Simulation summary

| Formula | Space group | System | measured | Theory | V/N [Å³ per atom] |
|---|---|---|---|---|---|
| MgTi₂O₄ spinel | Fd3̄m, cubic | -1% uniaxial deformation along [001] | - | r2SCAN | 10.8 |
| tetragonal GaAl₂As₃ | I4̄m2, tetragonal | at p = 1 GPa | - | GFN1-xTB (tight binding) | 22.1 |
| tetragonal ordered In₀.₈Al₀.₂P | I4̄m2, tetragonal | - | - | r2SCAN | 24.6 |
| hexagonal Zr₄SnPN₂ | P6̄m2, hexagonal | - | - | PBEsol | 15.9 |
| MnFe2Al3 | P4/mmm | - | - | HSE06 | 12.8 |
| chalcopyrite MgSiP2 | I-42d | - | volume 20.65 Å³/atom (diffraction) | WC | 21.0 |
| tetragonal ordered Sc₀.₈Al₀.₂N | I4/m, tetragonal | - | - | HISS+SOC | 10.7 |
| hexagonal MgY₂B₆ | P6/mmm, hexagonal | - | - | PBEsol | 11.1 |
| Zr2SnC MAX phase | P63/mmc | - | - | SevenNet-0 (machine-learned potential) | 18.3 |
| triclinic Mg₅HgS₂Se₂Te₂ | P1, triclinic | - | - | vdW-DF3-opt1 | 27.5 |
| tetragonal CoCu₈ | I4/mmm, tetragonal | - | - | PBEsol | 11.2 |
| HgAg2I4 | I-42m | - | HgAg2I4 (I-4): volume 36.01 Å³/atom (diffraction) | PBEsol | 36.1 |
| orthorhombic TaMoAsP | Imm2, orthorhombic | - | - | LDA | 15.3 |
| orthorhombic TiV₂Sb | Ama2, orthorhombic | - | - | PET-OMat-S (machine-learned potential) | 15.9 |
| Li3As | Fm-3m | - | Li3As (P63/mmc): volume 16.27 Å³/atom (diffraction) | PBEsol | 14.0 |
| HfZrMg10 | C2/m | - | - | SCAN+rVV10 | 21.8 |
| trigonal ordered MgPb₂Se₂.₅Te₀.₅ | P3m1, trigonal | - | - | HISS | 35.0 |
| rhombohedral ordered Zr₀.₇₅Ti₀.₂₅S₂ | R3̄m, rhombohedral | - | - | HSE06 | 22.7 |
| hexagonal ordered Cd₂PtIn₀.₅Al₀.₅ | P6̄m2, hexagonal | - | - | PET-OMAD-S (machine-learned potential) | 19.0 |
| orthorhombic ordered HgSe₀.₇₅Te₀.₂₅ | Amm2, orthorhombic | - | - | r2SCAN+D3(BJ)-ATM | 30.6 |
| CoNi2 | I4/mmm | -1% biaxial strain in the (001) plane | - | SevenNet-0 (machine-learned potential) | 10.8 |
| tetragonal silver zinc phosphate (AgZnPO₄) | I4̄, tetragonal | - | AgZnPO4 (P21/c): volume 14.08 Å³/atom (296 K, diffraction) | PBEsol+U | 14.1 |
| wurtzite magnesium telluride | - | - | volume 32.42 Å³/atom (diffraction) | SevenNet-0 (machine-learned potential) | 34.6 |
| rhombohedral AuAg | R3̄m, rhombohedral | - | - | r2SCAN | 17.4 |